Hf4Al2CO (P-3m1) | SCAN (remark: doubtful: it includes the strain energy of another functional's geometry) | formation energy -1.1 eV per atom
Y3Sc2InSb6 (P3m1) | WC (remark: doubtful: it includes the strain energy of another functional's geometry) | formation energy -0.9 eV per atom
PdNiGe (P4/nmm) | RPBE (remark: doubtful: it includes the strain energy of another functional's geometry) | formation energy -0.4 eV per atom
HfSeTe, sheet | PET-OMat-S (machine-learned potential) | formation energy -1.1 eV per atom
Ti2N2O (Cmc21) | DFT-LDA (remark: doubtful: it includes the strain energy of another functional's geometry) | formation energy -2.0 eV per atom
potassium tantalate (Pnma) | vdW-DF-cx (remark: doubtful: it includes the strain energy of another functional's geometry) | formation energy -2.6 eV per atom; vs expt.: KTaO3 (perovskite, Pm-3m): formation enthalpy = -1408 kJ/mol (powder, calorimetry)
Cd2SbBr (P3m1) | DFT (PBEsol) | formation energy -0.2 eV per atom
EuZnGe (Immm) | DFT (PBEsol) | formation energy -0.6 eV per atom
Mn6SiGeC2 (P4/mmm) | MACE-MPA-0 (machine-learned potential) | formation energy -0.2 eV per atom
sodium iridate (C2/m) | MACE-MPA-0 (machine-learned potential) | formation energy -1.3 eV per atom
HgPbSe2 (P3m1) | MACE-MPA-0 (machine-learned potential) | formation energy -0.3 eV per atom
NbZrSi2O8 (I-4) | r2SCAN+rVV10 (remark: doubtful: it includes the strain energy of another functional's geometry) | formation energy -3.1 eV per atom
In4Br7 (R-3m) | DFT-LDA | formation energy -1.0 eV per atom
VHf2NbO8 (Cmm2) | r2SCAN meta-GGA (remark: doubtful: it includes the strain energy of another functional's geometry) | formation energy -3.3 eV per atom
HfNbN2 (P-6m2) | MACE-MPA-0 (machine-learned potential) | formation energy -1.4 eV per atom
Pt5SSe5Te4 (P3m1) | PBE+D3(BJ) | formation energy -0.4 eV per atom
InGaAlAs3 (Imm2) | DFT (PBEsol) | formation energy -0.3 eV per atom
BaY2Zr (P-6m2) | DFT (PBE) | formation energy 0.2 eV per atom
full-Heusler MnCo2Ge | DFT (PBE) (remark: doubtful: it includes the strain energy of another functional's geometry) | formation energy -0.2 eV per atom; vs expt.: formation enthalpy = -126.4 kJ/mol (powder, 298 K, high-temperature direct synthesis calorimetry)
RuBiFe2O6 (R3) | DFT (PBEsol) (remark: doubtful) | formation energy -1.1 eV per atom
AgSrAs (P42/mmc) | DFT-LDA (remark: doubtful: it includes the strain energy of another functional's geometry) | formation energy -0.5 eV per atom
Ca2BiNbO6 (P4/mmm) | DFT (PBE) | formation energy -2.1 eV per atom
rocksalt tin telluride | SevenNet-l3i5 (machine-learned potential) (remark: doubtful: it includes the strain energy of another functional's geometry) | formation energy -0.3 eV per atom; vs expt.: formation enthalpy = -60.67 kJ/mol, or -0.3144 eV/atom (298 K, mass spectrometry of the vapour)
Ga2Al4NAs5 (P3m1) | DFT (PBEsol) | formation energy -0.3 eV per atom
InAlSe3 (R-3c) | DFT (PBEsol) | formation energy -0.5 eV per atom
Li2TaNbO6 (Amm2) | DFT (PBE) | formation energy -2.5 eV per atom
Pb4SSe2Te (Pmmm) | DFT-LDA (remark: doubtful: it includes the strain energy of another functional's geometry) | formation energy -0.5 eV per atom
CoNi3Si8 (Cmmm) | DFT (PBEsol) | formation energy -0.5 eV per atom
HfSnF8 (P2) | PET-MAD-S 1.6+D3(BJ) (machine-learned potential) | formation energy -3.3 eV per atom
PbCaO2 (Pmma) | MACE-MPA-0 (machine-learned potential) | formation energy -2.0 eV per atom
Cu2As (P4/nmm) | DFT (PBEsol) | formation energy 0.0 eV per atom
Li5V6O12 (P-1) | PBE+U | formation energy -2.5 eV per atom